DFT results

[r2SCAN+rVV10] trigonal CoCuSn2Zr2 [P3m1]: ΔE_f = -0.49 eV per atom
[HSE] monoclinic AlGaSeTe2 [Cc]: ΔE_f = -0.61 eV per atom
[r²SCAN] hexagonal FeGaU [P-62m], nonmagnetic calculation: ΔE_f = -0.01 eV per atom
[r²SCAN] monoclinic Ag2In2S3Te [C2]: ΔE_f = -0.51 eV per atom
[GGA-PBEsol] Cu2CdGeTe4 [I-42m]: ΔE_f = -0.13 eV per atom
[r²SCAN] orthorhombic Ag2Ca [Imma]: ΔE_f = -0.28 eV per atom [expt.: formation enthalpy -72.31 kJ/mol, or -0.2498 eV/atom (KHg2 type, solution calorimetry)]
[r2SCAN+rVV10] orthorhombic K2Se5Th2 [Cmce]: ΔE_f = -1.90 eV per atom
[optB86b-vdW] BiAl16Sb15O48 [R3]: ΔE_f = -2.31 eV per atom
[r²SCAN] tetragonal La16Si11V [P-4]: ΔE_f = -0.64 eV per atom
[r²SCAN] tetragonal Cd2CuGaTe4 [I-42m]: ΔE_f = -0.43 eV per atom
[r²SCAN] germanium-III: ΔE_f = 0.18 eV per atom
[r²SCAN] monoclinic N3Rb3Tc [P21/c]: ΔE_f = -0.34 eV per atom
[HSE] trigonal BiGeTe3 [P-31m]: ΔE_f = -0.20 eV per atom
[rev-vdW-DF2] (NS2)(AsF6) [C2/m]: ΔE_f = -1.46 eV per atom [expt.: (NS2)(AsF6) (phase not stated): formation enthalpy -1413.8 kJ/mol (298 K, fluorine reaction calorimetry)]
[r²SCAN] orthorhombic CMg4N4 [Pnma]: ΔE_f = -0.77 eV per atom
[r²SCAN] ScMg2Ni [I4/mmm]: ΔE_f = -0.19 eV per atom
[r²SCAN] NaFeN [P63mc]: ΔE_f = -0.15 eV per atom
[r²SCAN] orthorhombic CIr12O12Y36 [Pmm2], nonmagnetic calculation: ΔE_f = -1.65 eV per atom
[r²SCAN] tetragonal BaGe2Ru2 [I4/mmm]: ΔE_f = -0.51 eV per atom
[r2SCAN+rVV10] orthorhombic Hg2MgSTe2 [Cmc21]: ΔE_f = -0.54 eV per atom
[r²SCAN] Mg2IrGa [Fm-3m]: ΔE_f = -0.26 eV per atom
[r2SCAN+rVV10] monoclinic Sb5Sc6Te [C2/m]: ΔE_f = -1.19 eV per atom
[HSE] orthorhombic BiO9Ta3 [Pnma]: ΔE_f = -2.61 eV per atom
[r2SCAN+U] monoclinic Ca2O5W [P21/c]: ΔE_f = -2.93 eV per atom
[r²SCAN] orthorhombic CuLaS3Sr [Pnma]: ΔE_f = -1.97 eV per atom
[r²SCAN] Mg3Ag3Au2 [Pmmm]: ΔE_f = -0.33 eV per atom
[r²SCAN] α-ThSi2-type lanthanum disilicide, nonmagnetic calculation: ΔE_f = -0.70 eV per atom [expt.: LaSi2 (I41/amd): formation enthalpy -183 kJ/mol (298 K)]
[r²SCAN] Sr8Pd23TaO32 [Imm2]: ΔE_f = -1.36 eV per atom
[r²SCAN] orthorhombic Ga2LuPd [Cmcm]: ΔE_f = -0.82 eV per atom
[r²SCAN] tetragonal HfSnY [I4/mmm]: ΔE_f = -0.60 eV per atom
[r²SCAN] cubic Ca48Ge7O64Ti [Fm-3m]: ΔE_f = -3.00 eV per atom
[r2SCAN+rVV10] orthorhombic Ga2O5Sr2 [Pbca]: ΔE_f = -2.65 eV per atom